Calculations on F substituting for O (site 2 of 3) in HgZn3O4 in Pmn21 (1 in 16) with r2SCAN+D3(BJ) (remark: doubtful) yield a substitution energy of -1.00 eV. With optB88-vdW, we obtain for cubic PtIn in Pm-3m a density of states within about 0.4 eV of the Fermi level of 0.401 states/eV per atom. Calculations on a (11-20)-oriented surface of rhombohedral BaIr2PdGa4 in R-3m (6.4 Å film) with DFT-HSE06 (remark: doubtful) yield a density of states within about 0.2 eV of the Fermi level of 0.424 states/eV per atom. Calculations on Ag replacing Cu in tetragonal RuIrCuAl in P4mm (1 in 8) with vdW-DF-cx yield a density of states within about 0.4 eV of the Fermi level of 0.734 states/eV per atom. With BEEF-vdW, we obtain for Au substituting for Pt in PtN2 in Pa-3 (1 in 8) a substitution energy of 2.59 eV. Calculations on orthorhombic ordered Cd0.5Zn1.5SiO4 in Imm2 with DFT-HSE06 yield a calculated widest gap near the Fermi level of 3.445 eV and a calculated gap between filled and empty levels of 3.445 eV. With DFT-r2SCAN, we obtain for a (11-20)-oriented surface of trigonal BaOsCoO6 in P312 (5.1 Å film) an electron affinity of 5.33 eV. Calculations on P replacing C in triclinic KCN6O2 in P-1 (1 in 4) with DFT-PBEsol yield a calculated gap between filled and empty levels of 0.425 eV. With DFT-HSE06, we obtain for hexagonal CePdCd in P-62m a density of states within about 0.2 eV of the Fermi level of 0.543 states/eV per atom, a spin polarisation near the Fermi level of -3.62 % and a largest spin moment on one atom of 1.006 μB. With HSEsol, we obtain for orthorhombic Sr2Rh3Sb4 in Fmmm a calculated band gap of 0.00 eV. Calculations on orthorhombic Hf4N in Cmmm with r2SCAN-L (remark: doubtful: it includes the strain energy of another functional's geometry) yield an energy of formation of -0.80 eV per atom. With DFT-r2SCAN, we obtain for a (010)-oriented surface of orthorhombic Ca3FeN3 in Cmcm (9.9 Å film) a calculated band gap of 0.25 eV. With DFT-HSE06, we obtain for a (100)-oriented surface of tetragonal Nb6VPd in I4/mmm (6.9 Å film) a calculated band gap of 0.00 eV. Calculations on La replacing Ta (site 2 of 2) in 1T'-TaTe2 in C2/m (11.1% La) with optB88-vdW (remark: doubtful: the cells may differ in a second way, such as a distortion that only some of them made, so their differences needn't come from the stated change) yield a density of states within about 0.4 eV of the Fermi level of 0.473 states/eV per atom. With DFT-HSE06, we obtain for monoclinic ordered Mg0.25Zn0.75O in Pm a calculated widest gap near the Fermi level of 3.039 eV and a calculated gap between filled and empty levels of 3.039 eV. In the lab, Mg0.25Zn0.75O (alloy, wurtzite, P63mc) shows a band gap of 3.8 eV (film, 300 K, optical absorption). Calculations on orthorhombic CoCuInBi in Pmn2_1 with DFT-HSE06 yield a density of states within about 0.4 eV of the Fermi level of 0.380 states/eV per atom. Calculations on a (11-20)-oriented surface of trigonal CoAg3Cu2 in P3m1 (8.2 Å film) with DFT-HSE06 (remark: doubtful: it includes the strain energy of another functional's geometry) yield a surface energy of 0.98 J/m². With DFT-r2SCAN, we obtain for a neutral N interstitial defect in tetragonal TiIr2In in P4/mmm (32-atom cell) a largest shift of a host atom of 0.430 Å. Calculations on monoclinic NbSn2Se3S3 in Cm with PET-OMAD-S (machine-learned potential) (remark: doubtful: it includes the strain energy of another functional's geometry) yield an energy of formation of -0.53 eV per atom. With DFT-r2SCAN, we obtain for Pb replacing Ge in tetragonal SrRh2SiGe in I4mm (1 in 5) a density of states within about 0.4 eV of the Fermi level of 0.321 states/eV per atom. Calculations on a neutral Sn-on-Al antisite in trigonal La3CoAl3Sn2 in P31m (27-atom cell) with DFT-PBEsol yield a density of states within about 0.4 eV of the Fermi level of 0.563 states/eV per atom, a spin polarisation near the Fermi level of 0.48 %, a net spin moment of the cell of 0.204 μB and a largest spin moment on one atom of 0.074 μB. Calculations on a (11-20)-oriented surface of rhombohedral CsAuF6 in R-3m (4.0 Å film) with DFT-r2SCAN yield a surface energy of 0.10 J/m². Calculations on a (110)-oriented surface of tetragonal MgTi2Nb in P4/mmm (11.7 Å film) with optB88-vdW yield a density of states within about 0.2 eV of the Fermi level of 1.384 states/eV per atom. With DFT (LDA), we obtain for Al substituting for Zn in Mg2ScZn in P4mm (1 in 8) a density of states within about 0.4 eV of the Fermi level of 0.668 states/eV per atom. With EV93, we obtain for a (010) slab of V3W3Cr2 (about 8 Å thick ({110} on the underlying tetragonal axes), with Ta for the outermost V) (remark: doubtful) a density of states within about 0.2 eV of the Fermi level of 0.820 states/eV per atom. With r2SCAN+SOC, we obtain for Te replacing S (site 3 of 4) in monoclinic In5S7 in C2/m (1 in 21) a density of states within about 0.4 eV of the Fermi level of 0.153 states/eV per atom. Calculations on tetragonal Y2TaPd9 in P4/mmm with HISS yield a density of states within about 0.4 eV of the Fermi level of 0.118 states/eV per atom. With DFT-HSE06, we obtain for Pb replacing Al in cubic IrCuAl2 in Fm-3m (1 in 16) (remark: doubtful) a substitution energy of 3.16 eV. With PET-OMat-S (machine-learned potential), we obtain for tetragonal Ta3Nb4Rh in P4/mmm a lowest optical phonon at the zone centre (negative if imaginary) of 44.99 cm⁻¹. Calculations on O replacing N in rhombohedral ordered Hf0.5Ti0.5N in R-3m (1 in 14) with DFT-PBEsol yield a density of states within about 0.4 eV of the Fermi level of 0.398 states/eV per atom. Calculations on monoclinic Li3RuO4 in P2/c with vdW-DF2 yield a calculated widest gap near the Fermi level of 0.733 eV and a calculated gap between filled and empty levels of 0.733 eV. With DFT-HSE06, we obtain for hexagonal MoCo5 in P-62m (remark: doubtful: it includes the strain energy of another functional's geometry) an energy of formation of 0.23 eV per atom.